Computed values

trigonal Te (No. 154), uniaxial strain ∥ [0001]: +3.6%
functional: PBE
remark: without LO-TO splitting
top zone-centre optical mode: 123 cm-1
expt.: unstrained Te (trigonal, P3121): highest zone-centre phonon 140 cm⁻¹ (300 K, Raman scattering)

ordered Ba0.5Sr0.5Al4 (No. 65), uniaxial strain ∥ [100]: -0.8%
functional: SevenNet-0 (machine-learned potential)
volume per atom: 23 Å³ per atom

GaNiPtMn (No. 216)
functional: PBE
magnetization M: 1.0 Bohr magnetons per atom

TiBi2PbO6 (No. 146), +2% biaxial strain in (0001), no Poisson relaxation
functional: LDA+U
orientationally averaged effective hole mass (harmonic average): 0.941 mₑ
strain-induced change in total energy: 12.72 meV per atom
average in-plane stress (σ_xx + σ_yy)/2 (tensile > 0): 6.652 GPa

AuO2 (No. 166)
functional: optB88-vdW
lowest q = 0 optical phonon frequency ν_opt (minus sign if imaginary): 309.1 cm-1

NbTaLi2O6 (No. 148), +3.6% biaxial strain in (0001), no Poisson relaxation
functional: MACE-MPA-0 (machine-learned potential)
strain-induced change in total energy: 25.75 meV per atom
average in-plane stress (σ_xx + σ_yy)/2 (tensile > 0): 9.360 GPa

PdPtCo2 (No. 47), alternating spin-up and spin-down (010) planes
functional: PBE
magnetization M: 0.0 Bohr magnetons per atom

Al4Ga3NAs6 (No. 160)
functional: PET-OMAD-S+D3(BJ) (machine-learned potential)
bulk modulus B: 78 GPa

GaCuSe2 (No. 123)
functional: PBE
volume per atom: 19 Å³ per atom
expt.: GaCuSe2 (I-42d): volume 21.76 Å³/atom (293 K, diffraction)

Fe3Y (No. 166), (0001) plane strained biaxially by +1%
functional: PBEsol
magnetization M: 1.2 Bohr magnetons per atom
expt.: unstrained Fe3Y (R-3m): net moment 1.22 μB/atom (at a low temperature)

cubic perovskite LaScO3 (No. 221)
functional: PBEsol
polycrystalline Poisson's ratio ν (Hill average): 0.263
polycrystalline longitudinal sound velocity: 7.137 km/s
isotropic aggregate V_S: 4.045 km/s
Debye temperature Θ_D from the average sound velocity: 568.4 K

GaInSeTe (No. 160)
functional: PET-OMat-S+D3(BJ) (machine-learned potential)
remark: without LO-TO splitting
top zone-centre optical mode: 249 cm-1